Simulation summary

ScSbSeTe2 (R3m) by rVV10 => hole effective mass (harmonic mean over directions) 0.316 mₑ, GH 21.80 GPa, Young's modulus (Voigt–Reuss–Hill average) 54.80 GPa, second-order elastic constant C11 75.49 GPa, second-order elastic constant C12 23.50 GPa
O₈P₂SrZr (P3̄m1) by LDA+U (remark: doubtful) => hole effective mass (harmonic mean over directions) 2.232 mₑ
HgMoO4 (P2/c) by MS-PBEl => hole effective mass (harmonic mean over directions) 1.054 mₑ
Ni₂SiO₄ (nickel(II) orthosilicate) (Fd3̄m), biaxially strained by +1% in the (001) plane by r2SCAN => hole effective mass (harmonic mean over directions) 1.351 mₑ, largest single-site spin moment (m_max) 1.666 Bohr magnetons, E_strain 2.119 meV per atom, avg. in-plane stress (+ = tension) 3.881 GPa [experimental value: unstrained Ni2SiO4 (Pnma): ordered moment = 2.03 μB (for Ni, 2 K, neutron powder diffraction)]
alpha-germanium monosulfide, under +3.6% shear between [010] and [001] by rev-vdW-DF2 => hole effective mass (harmonic mean over directions) 0.416 mₑ, median energy of optical transitions 3.648 eV, E_strain 3.729 meV per atom, shearing stress (τ) 1.584 GPa [experimental value: unstrained GeS (orthorhombic layered, Pnma): hole mass = 2.44 m_e (along c, 77 K, ARPES)]
As₂K₄LiRb (R3̄m) by r2SCAN (remark: doubtful) => hole effective mass (harmonic mean over directions) 1.510 mₑ
MgCd2HgS4 (I-42m), +1.6% uniaxial strain along [100] by PBEsol => hole effective mass (harmonic mean over directions) 0.369 mₑ, median energy of optical transitions 5.387 eV, E_strain 0.494 meV per atom, σ (uniaxial, tension positive) 0.449 GPa
Au3NbS3Se (R3m) by mTASK => hole effective mass (harmonic mean over directions) 0.568 mₑ
HfZrO₄ (HZO) (P4/nmm) by HLE17 (remark: doubtful) => hole effective mass (harmonic mean over directions) 0.767 mₑ
chalcopyrite ZnSiP2 (I-42d), -2.4% biaxial strain in the (110) plane by PBEsol => hole effective mass (harmonic mean over directions) 0.277 mₑ, E_strain 13.49 meV per atom, avg. in-plane stress (+ = tension) -4.891 GPa [experimental value: unstrained ZnSiP2 (I-42d): hole mass = 0.4 m_e (300 K, Hall effect)]
Ca₂O₈Si₃ (C2/m) by PBEsol (remark: doubtful) => hole effective mass (harmonic mean over directions) 2.316 mₑ
Cl₄Cs₂F₂Mn (I4/mmm) by PBEsol (remark: doubtful) => hole effective mass (harmonic mean over directions) 1.408 mₑ